We ran DFT (r2SCAN) on ordered Hg₀.₅Zn₀.₅F₂ (space group #88) (spin-unpolarized) and found that its energy of formation is -2.07 eV/atom.
When orthorhombic lanthanum scandium oxide is calculated with r2SCAN+rVV10, the energy of formation is -3.91 eV/atom.
When In₂N₅Sc₆ (space group #194) is calculated with DFT (r2SCAN), the energy of formation is -1.75 eV/atom.
We ran DFT (r2SCAN) on CuLiO (space group #139) and found that its energy of formation is -1.30 eV/atom. When it is measured, the formation enthalpy is -391.9 kJ/mol (powder, 298 K, oxide melt drop solution calorimetry).